DFT results

Within PET-OMat-S (machine-learned potential), VRuPd2 intermetallic (P4/mmm) (remark: without LO-TO splitting) is found to have a top zone-centre optical mode of 221 1/cm.
Measurements on VB2 (P6/mmm) find a band gap of 0 eV (a metal, no gap). Within SCAN, VB2 (vanadium diboride) (R-3m) is found to have a computed Eg of 0.00 eV.
Within HSE06, BaLaFeSnO6 (Pc) (spins alternating (001) planes) is found to have a computed Eg of 3.38 eV.
TiNb2Cu (P4mm) was studied in MS-B86bl, where its DOS within ~0.2 eV of EF equals 0.933 states/eV per atom and its average vF equals 3.461 10⁵ m/s.